| Compound | Space group | experiment | Method | Bandgap (r2SCAN, SOC not included) [eV] |
|---|---|---|---|---|
| CuMgRhF6 | P4_2nm | - | r2SCAN | 0.52 |
| Ba3Zr2S7 | P42/mnm | band gap = 1.28 eV (single crystal, 295 K, photoluminescence peak) | r2SCAN | 1.10 |
| ThFeH6 | R-3m | - | r2SCAN | 1.85 |
| CsAgHfCl6 | P-31c | - | r2SCAN | 3.29 |
| C28H30N4O4 | P-1 | - | r2SCAN | 2.79 |
| TlSc(BO3)2 | R-3 | - | r2SCAN | 2.90 |
| Ca2ZnAs2 | Cmc21 | - | r2SCAN | 1.24 |
| Li4HfGeO6 | C2 | - | r2SCAN | 4.77 |
| NaH2SeI | Pmma | - | r2SCAN | 4.10 |
| C6H12O4·H2O | C2 | - | r2SCAN | 6.29 |
| Sr2LaInSe5 | Cmc2_1 | - | r2SCAN | 1.73 |
| chalcopyrite CdGeP2 | I-42d | band gap = 1.8 eV (chalcopyrite, 298 K) | r2SCAN | 1.25 |
| CuNbO3 | C2/m | band gap = 2.0 eV | r2SCAN | 1.23 |
| marcasite-type iron diphosphide | - | band gap = 0.37 eV | r2SCAN | 0.67 |
| cyclooctasulfur monoxide | Pca2_1 | - | r2SCAN | 2.44 |
| C9H17NO4 | P21 | - | r2SCAN | 5.71 |